Calculated properties

Pb1 S2 Zn1 (Pmn21, orthorhombic) by DFT-r2SCAN -> volumetric mass density 5.528 g/cm3, average nearest-neighbour interatomic distance 2.416 Å, lattice parameter a 3.942 Å, cell length b 10.18 Å, c 5.042 Å, Pb-site bond length averaged over the 4 nearest neighbours 2.941 Å
Al2 Ca1 Ga2 (P4/nmm, tetragonal) by DFT-HSE06 -> cell volume per atom 20.4 Å³/atom; vs observed: Al2 Ca1 Ga2 (I4/mmm): volume = 20.16 Å³/atom (diffraction)
Cd2Si2PSb3 (C2) by r2SCAN+SOC -> E_f -0.04 eV per atom
Cu2ZnSiSe2Te2 (Fmm2), +1% uniaxial strain along [001] by HISS -> calculated bandgap 1.37 eV
BaPdSiGe2 (Fmm2) by TPSS -> electronic DOS in a window of about ±0.4 eV centered on the Fermi energy 0.360 states/eV per atom
carbon oxysulfide (R3m, rhombohedral), P = 1.5 GPa by MACE-MPA-0+D3(BJ) (machine-learned potential) (remark: without LO-TO splitting) -> highest Γ-point phonon frequency 1996 1/cm; vs observed: COS (R3m): highest zone-centre phonon = 2004 cm⁻¹ (film, 65 K, infrared transmission at normal incidence)
Au2 Rh1 Sc1 (P4/mmm, tetragonal), +1.5% uniaxial strain parallel to [110] by PET-MAD-S 1.6 (machine-learned potential) -> cell volume per atom 16.7 Å³/atom
Al3 As3 In2 P2 (R3m, rhombohedral) by DFT-PBEsol -> min. optical phonon freq. at Γ (imag. as negative) 39.06 1/cm
Cd2 Hg1 S2 Se1 (Imm2, orthorhombic) by mBJ -> hole effective mass mh* harmonically averaged over directions 0.429 m₀
Al1 Ca1 Mg1 (P-62m, hexagonal) by DFT-HSE06 (remark: doubtful) -> electronic DOS in a window of about ±0.2 eV centered on the Fermi energy 0.446 states/eV per atom
SrClI (P4/nmm) by DFT-r2SCAN (remark: without LO-TO splitting) -> highest Γ-point phonon frequency 212 1/cm
Bi1 F5 Sn1 (C2/c, monoclinic) by DFT-HSE06 -> calculated bandgap 4.02 eV
B2 Ca1 Co3 (P6/mmm, hexagonal) by SevenNet-l3i5 (machine-learned potential) (remark: without LO-TO splitting) -> highest Γ-point phonon frequency 619 1/cm
chalcopyrite AGS, -0.75% uniaxial strain parallel to [001] by WC -> calculated smallest valence-to-conduction band gap at the same k-point 1.044 eV; vs observed: unstrained AgGaS2 (I-42d): band gap = 2.64 eV (300 K, direct, absorption)
CoNi2CuAl4 (Pmmm) by DFT-r2SCAN -> cell volume per atom 11.9 Å³/atom
Cd1 Mg1 S4 Zn2 (Cm, monoclinic) by HSEsol -> hole effective mass mh* harmonically averaged over directions 0.481 m₀, GH 25.96 GPa, E_VRH 69.49 GPa, maximum zone-centre vibrational frequency of the computational cell 359.1 1/cm, formation energy referenced to the Cm phases of CdZnS2 and MgZnS2 0.450 meV atom⁻¹, Poisson's ratio from the Hill-averaged bulk and shear moduli 0.338
Co1 O3 Ta1 (R-3, rhombohedral), with the lattice vectors of CoVO3 by DFT (LDA) -> electronic DOS in a window of about ±0.2 eV centered on the Fermi energy 0.630 states/eV per atom, spin polarization around the Fermi energy -98.64 %, maximum local spin moment 1.869 μB
As1 Au1 K1 Rb1 (Amm2, orthorhombic) by MACE-MPA-0 (machine-learned potential) -> B0 21 GPa
Ag2 Ge1 Se2 Te2 Zn1 (C2, monoclinic) by DFT-r2SCAN -> volumetric mass density 5.773 g/cm3, average nearest-neighbour interatomic distance 2.530 Å, lattice parameter a 14.00 Å, cell length b 5.891 Å, c 5.866 Å, lattice parameter β (conventional cell) 114.2 degrees
ScSb2Se2S2Br (C2/m), -2% uniaxial strain along [010] by HSE06+D3(BJ) -> calculated smallest valence-to-conduction band gap at the same k-point 1.911 eV, strain energy per atom 2.602 meV atom⁻¹, longitudinal stress in uniaxial tension (+) or compression (−) -1.810 GPa
distrontium copper trioxide (Immm, orthorhombic), +2% (010) biaxial strain by DFT-HSE06 (remark: without LO-TO splitting) -> highest Γ-point phonon frequency 555 1/cm
BiSb3Si2O10 (P1) by DFT-PBEsol -> cell volume per atom 13.6 Å³/atom
Bi1 Ge2 Sb1 Se5 (Cm, monoclinic) by DFT-HSE06 -> cell volume per atom 27.5 Å³/atom
Ag2 Au1 Ca3 Pt3 Sr3 (C2, monoclinic) by DFT-r2SCAN -> volumetric mass density 7.276 g/cm3, average nearest-neighbour interatomic distance 2.955 Å, lattice parameter a 9.972 Å, cell length b 11.19 Å, c 6.138 Å, lattice parameter β (conventional cell) 113.0 degrees
Ag1 Sb1 Sn2 (P4/mmm, tetragonal) by DFT-HSE06 -> E_f 0.19 eV per atom
B1 Hf5 N4 (I4/m, tetragonal), P = 6 GPa by PET-OMAD-S (machine-learned potential) -> min. optical phonon freq. at Γ (imag. as negative) 135.4 1/cm
Cd2 O3 Zn1 (Cc, monoclinic) by DFT (LDA) -> cell volume per atom 14.2 Å³/atom
S6 Se2 Sn1 Ti1 Zr2 (Cm, monoclinic) by DFT-r2SCAN (remark: doubtful: it includes the strain energy of another functional's geometry) -> E_f -1.34 eV per atom
Al1 Au1 O2 (Pna21, orthorhombic) by DFT-HSE06 -> min. optical phonon freq. at Γ (imag. as negative) 17.54 1/cm
N4 Nb2 Ta1 Zr1 (P4mm, tetragonal) by OFR2 -> electronic DOS in a window of about ±0.2 eV centered on the Fermi energy 0.430 states/eV per atom
PdNiSi (P4/nmm) by DFT-PBEsol -> single-crystal elastic constant C33 365.0 GPa, single-crystal elastic constant C44 82.27 GPa, isotropically averaged Drude plasma energy 3.585 eV, basal-plane Drude plasma energy ħω_p 3.689 eV, Drude ħω_p (c-axis component) 3.367 eV, orientation-averaged ρλ product 26.35 10⁻¹⁶ Ω m²
SrAgZnGa (Cm) by DFT-r2SCAN -> calculated bandgap 0.00 eV